Calculations on HfZrB (C2/m, #12) with DFT (PBEsol) yield a density of states within about 0.4 eV of the Fermi energy of 0.596 states/eV per atom and an energy relative to the P2/m ordering of 0.075 meV per atom.

Calculations on SrCaMgSi7 (P-4m2, #115) (at the lattice parameters of SrCaMgGa7) with r2SCAN meta-GGA (remark: doubtful) yield a density of states within about 0.4 eV of the Fermi energy of 0.363 states/eV per atom.

Calculations on Zr4Ni4Si3Ge (Pm, #6) with DFT (PBEsol) yield a density of states within about 0.4 eV of the Fermi energy of 0.479 states/eV per atom.

With r2SCAN+SOC, we obtain for Pt5Al3 (Pbam) a density of states within about 0.4 eV of the Fermi energy of 0.280 states/eV per atom.

Calculations on Ba2SrY3Ag3Ga3 (Imm2, #44) with r2SCAN+SOC yield a density of states within about 0.4 eV of the Fermi energy of 0.648 states/eV per atom.

With BEEF-vdW, we obtain for Ta4Nb7 (P-1, #2) a density of states within about 0.4 eV of the Fermi energy of 1.431 states/eV per atom.

Calculations on Nb3MoSe2Te6 (P3m1, #156) with revTPSS yield a density of states within about 0.4 eV of the Fermi energy of 0.669 states/eV per atom.

With DFT (PBEsol), we obtain for Sc2CrNi9 (P4/mmm, #123) a density of states within about 0.4 eV of the Fermi energy of 0.868 states/eV per atom, a spin polarisation near the Fermi level of 28.27 % and a maximum local spin moment of 1.065 μB.

Calculations on orthorhombic lanthanum cuprate ((001) in-plane biaxial strain of +2%, no out-of-plane cell relaxation) with r2SCAN meta-GGA yield a density of states within about 0.4 eV of the Fermi energy of 0.143 states/eV per atom, a strain energy of 10.22 meV per atom and a direction-averaged in-plane stress σ_ip (positive for tension) of 6.085 GPa.

With r2SCAN meta-GGA, we obtain for TaTiPtAl3 (P-6m2, #187) a density of states within about 0.4 eV of the Fermi energy of 0.674 states/eV per atom and an energy relative to the P63mc ordering of -3.764 meV per atom.

Calculations on hcp cobalt (moments alternating up-down-up-down) with SOGGA yield a density of states within about 0.4 eV of the Fermi energy of 2.583 states/eV per atom, a maximum local spin moment of 0.000 μB and a total energy relative to the calculation initialised with parallel magnetic moments of 191.6 meV per Co atom. Experiment gives Co (P63/mmc) an ordered moment of 1.71 μB (powder, for Co).

Calculations on LaMn2Si2N (Cmmm, #65) (uniaxial ε_[100] = +1%, ε_⊥ = 0) with DFT (PBEsol) yield a density of states within about 0.4 eV of the Fermi energy of 0.690 states/eV per atom, a maximum local spin moment of 1.914 μB, a strain energy of 1.223 meV per atom and a longitudinal stress in uniaxial tension (+) or compression (−) of 2.901 GPa.